DFT results

RuGe (Pnma) | PET-OMAD-S (machine-learned potential) | highest zone-centre vibration of the computed cell 271.0 cm⁻¹
ordered NaMg0.5Zn0.5Sb0.5As0.5 (Pmm2) | HSE06 | highest zone-centre vibration of the computed cell 268.6 cm⁻¹
full-Heusler VGaFe2 | MACE-MPA-0 (machine-learned potential) | highest zone-centre vibration of the computed cell 288.7 cm⁻¹
Pd4NbTi (Cmmm) | PET-MAD-S 1.6 (machine-learned potential) | highest zone-centre vibration of the computed cell 251.2 cm⁻¹
In3Sc2YS6 (C2/m) | MACE-MPA-0 (machine-learned potential) | highest zone-centre vibration of the computed cell 305.3 cm⁻¹
AgAuInAlS2Se2 (C2) | HSE06 | highest zone-centre vibration of the computed cell 397.0 cm⁻¹
Al6Mn3V2Nb (Imm2) | r²SCAN | highest zone-centre vibration of the computed cell 449.9 cm⁻¹ | energy of mixing from VMnAl2 and NbMnAl2 in the F-43m structure 5.121 meV/atom
AuAg3TeSe (R3) | r²SCAN | highest zone-centre vibration of the computed cell 208.6 cm⁻¹ | energy of mixing from Ag3AuSe2 and Ag3AuTe2 in the R32 structure -1.710 meV/atom
ordered Ba2Sb0.75P0.25 (Amm2) | HSE06 | highest zone-centre vibration of the computed cell 158.1 cm⁻¹
Ca4BiS2I (I4/mmm) | r²SCAN | highest zone-centre vibration of the computed cell 232.5 cm⁻¹
RbNaH2 (Amm2) | r²SCAN | highest zone-centre vibration of the computed cell 905.5 cm⁻¹
PtSrSiGe2 (Fmm2) | SevenNet-l3i5 (machine-learned potential) | highest zone-centre vibration of the computed cell 314.9 cm⁻¹ | energy of mixing from SrPtGe3 and SrPtSi3 in the I4mm structure 39.21 meV/atom
Zn3SeS2 (Cc) | r²SCAN | highest zone-centre vibration of the computed cell 326.2 cm⁻¹
ScInCu2O4 (P-3m1), 1 + 1 superlattice | PBEsol | highest zone-centre vibration of the computed cell 731.0 cm⁻¹
SnS2 (R-3m) | r²SCAN+rVV10 | highest zone-centre vibration of the computed cell 345.1 cm⁻¹
NaMnSb (P4/nmm), -1.5% uniaxial strain along [100], other dimensions held | PBEsol | highest zone-centre vibration of the computed cell 207.5 cm⁻¹ | largest spin moment on one atom 3.863 μB | energy relative to the unstrained cell 1.092 meV/atom | uniaxial stress, positive in tension -0.947 GPa; vs expt.: unstrained NaMnSb (P4/nmm): ordered moment = 4.08 μB (for Mn, at 24 K, by neutron diffraction)